{"formula": "Pt2MnSe6", "case": "2D form", "xc": "HSE06", "VBM depth below vacuum [eV]": 5.78}
{"formula": "In3NiRh2(10-10)", "sg": "P-3m1, No. 164", "case": "film thickness 3.9 Å", "xc": "r2SCAN", "work function [eV]": 4.15}
{"formula": "Pb3MgS3Se(010)", "sg": "Cm, No. 8", "case": "film thickness 10.2 Å", "xc": "HSE06", "surface energy γ [J/m²]": 0.39}
{"formula": "SrAu2P", "sg": "I-4m2", "case": "(100) surface, 6.5 Å film", "xc": "PBEsol", "mean NN distance [Å]": 2.550, "film thickness (nucleus to nucleus) [Å]": 4.629, "shortest interatomic contact [Å]": 2.353}
{"formula": "Li4SrBi2", "sg": "R-3m", "case": "(11-20) surface, 11.9 Å film", "xc": "PBEsol", "CBM depth below vacuum [eV]": 3.31}
{"formula": "Mn7AsP3", "sg": "P-6m2, No. 187", "xc": "PBEsol", "magnetic moment [μB/atom]": 1.08}
{"formula": "GaLa4Sb", "sg": "C2/c, No. 15", "case": "neutral La antisite on the Sb site (La_Sb), 24-atom cell, μi = μi(pure element)", "xc": "mBEEF", "remark": "doubtful: it includes the strain energy of another functional's geometry", "energy of formation [eV]": 3.07}
{"formula": "Ga4Cu2NiSr", "sg": "R-3m, No. 166", "xc": "AM05", "mean density of states in a window of roughly ±0.2 eV centred on EF [states/eV per atom]": 0.357}
{"formula": "Zn3LaSi", "sg": "I4mm, No. 107", "case": "neutral La antisite on the Zn site (La_Zn) (4-fold site), 25-atom cell, μi = μi(pure element)", "xc": "optPBE-vdW", "remark": "doubtful: it includes the strain energy of another functional's geometry", "energy of formation [eV]": 2.31}
{"formula": "Rh2BaGe2", "sg": "I4/mmm, No. 139", "case": "As dopant on a Ge site (As_Ge), with 25% arsenic", "xc": "PBEsol", "mean density of states in a window of roughly ±0.4 eV centred on EF [states/eV per atom]": 0.442}
{"formula": "GaCo2Ir(110)", "sg": "F-43m, No. 216", "case": "film thickness 8.2 Å", "xc": "vdW-DF", "magnetic moment [μB/atom]": 0.89}
{"formula": "NbZrTe4", "sg": "C2/m, No. 12", "case": "neutral Nb monovacancy (V_Nb), 36-site supercell", "xc": "OFR2", "mean density of states in a window of roughly ±0.4 eV centred on EF [states/eV per atom]": 0.523}
{"formula": "orthorhombic diantimony triselenide", "case": "2D form, number of layers: 1", "xc": "rev-vdW-DF2", "VBM depth below vacuum [eV]": 5.40, "experimental value": "Sb2Se3 (orthorhombic, Pbnm setting, Pnma): ionisation energy = 5.13 eV ((100) face, XPS valence band edge and secondary electron cut-off)"}
{"formula": "VZnO3(010)", "sg": "Cmcm, No. 63", "case": "film thickness 5.1 Å", "xc": "r2SCAN+rVV10", "CBM depth below vacuum [eV]": 4.43}
{"formula": "SnIn", "sg": "I41/amd, No. 141", "xc": "r2SCAN", "remark": "doubtful", "mean density of states in a window of roughly ±0.2 eV centred on EF [states/eV per atom]": 0.450}
{"formula": "silver bismuth ditelluride", "sg": "R-3m, No. 166", "case": "P dopant on a Te site (P_Te), substituted fraction x = 1/14", "xc": "PBEsol", "ΔE_sub [eV]": 0.89}